compound & symmetry & system & functional & remark & result & measured \\
\hline
Zr$_2$Mo & P$\bar{3}$m1, trigonal & cell parameters taken from Ta$_2$Mo & PBEsol & doubtful & resistivity from phonons at 300 K (in the basal plane) 66.33 μΩ cm; resistivity from phonons at 300 K (along c) 62.39 μΩ cm; electron-phonon coupling constant λ 2.148; electrons' mean free path at 300 K 1.194 nm & - \\
Sr2Ag & Pnnm & at 1 GPa & AM05 & without LO-TO splitting & highest zone-center phonon 151 cm⁻¹ & - \\
Be$_2$Mg$_2$Se$_3$Te & R3m, rhombohedral & +1% strain applied along the [1$\bar{1}$00] axis & PBEsol & - & lowest optical phonon at the zone centre (negative if imaginary) 21.52 cm⁻¹ & - \\
Al$_4$Se$_3$S$_2$ & C2/m, monoclinic & - & HSE06 & - & calculated band gap 0.0 eV & - \\
Au$_3$In & Pm$\bar{3}$m, cubic & cell parameters taken from Pd$_3$In & M06-SX & - & density of states within about 0.2 eV of the Fermi level 0.214 states/eV per atom; mean Fermi velocity 16.82 10⁵ m/s & - \\
GeS$_2$ (germanium disulphide) & P6$_3$/mmc, hexagonal & - & r²SCAN+D3(BJ) & - & volume 19 Å³ per atom & GeS2 (I-42d): volume 22.88 Å³/atom (diffraction) \\
Hf$_2$PtS$_6$ & P$\bar{3}$m1, trigonal & +2% strain applied along the [11$\bar{2}$0] axis & rVV10 & without LO-TO splitting & highest zone-center phonon 319 cm⁻¹ & - \\
MoCu & Pmma, orthorhombic & - & r2SCAN & without LO-TO splitting & highest zone-center phonon 256 cm⁻¹ & - \\
ordered Cs$_{0.4}$Li$_{0.6}$At & C2/m, monoclinic & +1.2% biaxial strain parallel to (100) & PET-MAD-S 1.6 (machine-learned potential) & doubtful: it relaxed to a cell whose proportions differ from the given one's by over 8% & volume 45 Å³ per atom & - \\
Ba$_3$Sn$_2$O$_7$ & Cmmm, orthorhombic & +2% biaxial strain parallel to (001) & r²SCAN+D3(BJ) & - & mean electronic relative permittivity 4.040; long-wavelength refractive index (mean over directions) 2.010 & - \\
Ru$_4$Al$_3$Si & Pmmm, orthorhombic & - & LAK & - & volume 13 Å³ per atom & - \\
HfV$_3$S$_3$Se$_5$ & P3m1, trigonal & - & r²SCAN+D3(BJ) & - & density of states within about 0.4 eV of the Fermi level 0.494 states/eV per atom; spin polarisation near the Fermi level 80.82 %; largest spin moment on one atom 1.302 μB & - \\
Sn$_6$SiO$_8$ & F$\bar{4}$3m, cubic & - & r2SCAN & doubtful & hole mass (harmonic mean over directions) 1.483 m_e & - \\
Ba$_2$SrAs$_2$ & P$\bar{3}$m1, trigonal & +0.75% biaxial strain parallel to (0001) & HSE06 & - & volume 37 Å³ per atom & - \\
Ga$_2$AlBAs$_4$ & I$\bar{4}$2m, tetragonal & - & PBEsol & - & bulk modulus 83 GPa & - \\
Ga$_2$AlBP$_4$ & P3m1, trigonal & - & TASK & - & calculated band gap 1.2 eV & - \\